DFT results

crystal, symmetry, case, experiment, functional, remark, result
LiCrF4, I4_1/amd, -, -, PBE, -, largest spin moment on one atom 2.427 μB
As2Se3 (arsenic triselenide), C2/m, uniaxial strain ε = -1% along [001], "As2Se3 (C2/m): a = 13.37, b = 3.73, c = 9.31 Å (powder, diffraction, on the paper's own axes); unstrained As2Se3 (amorphous): density 4.62 g/cm³ (290 K)", PBE+D3(BJ), -, lattice constant a 13.26 Å; lattice constant b 3.759 Å; lattice constant c 9.183 Å; density 5.642 g/cm³; mean distance to the nearest neighbour 2.540 Å; shortest distance from As to its first shell of neighbours 2.467 Å
SrTi3O6, P4/mmm, -, -, MACE-MPA-0 (machine-learned potential), without LO-TO splitting, top optical phonon 722 cm⁻¹
SnHfSiO6, P1, -, -, PBE0@PBE, -, calculated band gap 5.82 eV
In2AlPAs2, I-4m2, on the lattice of In2GaPAs2, -, PET-OMat-S+D3(BJ) (machine-learned potential), -, elastic constant C44 40.71 GPa; Poisson's ratio (Hill average) 0.289; longitudinal speed of sound in a polycrystal 4.642 km/s; transverse speed of sound in a polycrystal 2.529 km/s; elastic Debye temperature 284.8 K
C15 TiCo2, -, -, volume 12.55 Å³/atom (diffraction), PBEsol, -, volume 11.7 Å³ per atom
WGe2SiO8, C2/m, -, -, LDA, -, mean distance from the W site to its 6 nearest neighbours 1.965 Å
PbGeF8, C2/m, -, -, PBE+D3(BJ), -, energy of formation -2.04 eV per atom
SrMg2Sb2, P-3m1, -, -, GW (G0W0 from PBE), -, calculated smallest direct gap 2.147 eV
TaGe, P6_3/mmc, -, -, revPBE, -, volume 22.6 Å³ per atom
SnSiO4, Cmmm, -, -, rigid-ion Morse (force field), -, shear modulus (Hill average) 118.3 GPa; Young's modulus (Hill average) 308.1 GPa
γ-indium monoselenide, -, under biaxial strain of +1% in the (0001) plane, "unstrained InSe (gamma (layered), R3m): highest zone-centre phonon 227 cm⁻¹ (Raman)", LDA, without LO-TO splitting, top optical phonon 226 cm⁻¹
NiSi (nickel monosilicide), Pmmn, under biaxial strain of +2.4% in the (010) plane, "NiSi (Pnma): highest zone-centre phonon 398 cm⁻¹ (film, Raman scattering at room temperature)", SevenNet-0 (machine-learned potential), doubtful: it relaxed to a cell whose proportions differ from the given one's by over 8%; without LO-TO splitting, top optical phonon 391 cm⁻¹
TaZrCN, P3m1, -, -, LDA, -, volume 11.5 Å³ per atom
Pt3IrAl4, R3, -, -, PET-OMat-S (machine-learned potential), -, shear modulus (Hill average) 74.90 GPa; Young's modulus (Hill average) 198.6 GPa; elastic constant C11 289.2 GPa; elastic constant C12 140.5 GPa; elastic constant C13 140.7 GPa; elastic constant C33 287.8 GPa
Fe3Ni3Se8, C2/m, -, -, rev-vdW-DF2, -, net moment 0.12 μB per atom